crystal & symmetry & system & method & result & experimental value \\
\hline
trigonal Mo₂AlTlO₈ & P-3m1 & - & HSE12s & calculated lowest direct band-gap energy E_dir 5.337 eV & - \\
rhombohedral BiInTe₂ & R-3m & - & r²SCAN & lowest q = 0 optical phonon frequency ν_opt (minus sign if imaginary) 37.00 1/cm & - \\
cubic InAuLaCa & F-43m & - & AM05 & N(E) within ~0.2 eV of E_F 0.617 states/eV per atom; mean magnitude of the group velocity on the Fermi surface 5.015 10⁵ m/s & - \\
tetragonal AlZnPd₂ & P4/mmm & on the lattice of Pd2AuAl & r²SCAN & in-plane ρλ product 10.76 10⁻¹⁶ Ω m²; ρ_0 × λ (∥ c) 8.080 10⁻¹⁶ Ω m² & - \\
orthorhombic LuLaSe₃ & Pnma & - & HSEsol & cell volume per atom 26.7 Å³ per atom & - \\
trigonal Mo₂AlCsO₈ & P-3m1 & - & HSE06+BSE & binding energy of the lowest Q = 0 exciton 2.456 eV; E_opt (first bright exciton) 3.745 eV; refractive index at 589 nm including excitonic effects 1.789 & - \\
Ta4Nb3V & P4/mmm & - & PET-OMat-S (machine-learned potential) & modulus of rigidity (Hill average) 19.32 GPa; polycrystalline Young's modulus (Hill) 55.93 GPa; elastic tensor component C11 225.2 GPa; elastic tensor component C12 152.1 GPa; elastic tensor component C13 153.6 GPa; elastic tensor component C33 228.2 GPa & - \\
orthorhombic Cd₂BeTe₃ & Cmc2₁ & - & HSE & calculated lowest direct band-gap energy E_dir 2.260 eV & - \\
tetragonal Zn₂MgO₃ & I-4m2 & -1.5% biaxial strain in the (110) plane & r²SCAN & isotropic average of the lattice thermal conductivity tensor at room temperature 33.81 W/mK; phonon thermal conductivity κ_ph in the plane normal to c at room temperature 37.76 W/mK; lattice thermal conductivity (κ_xx + κ_yy + κ_zz)/3 at room temperature with one isotope per element 36.60 W/mK & - \\
LaSc2H3At6 & Cm & - & rVV10 & lowest q = 0 optical phonon frequency ν_opt (minus sign if imaginary) 48.79 1/cm & - \\
rhombohedral perovskite CuLaO₃ & - & - & MACE-MPA-0 (machine-learned potential) & cell volume per atom 11.8 Å³ per atom & volume 11.54 Å³/atom (diffraction) \\
trigonal Ga₃In₃Sc₂N₈ & P3m1 & - & r²SCAN & cell volume per atom 13.7 Å³ per atom & - \\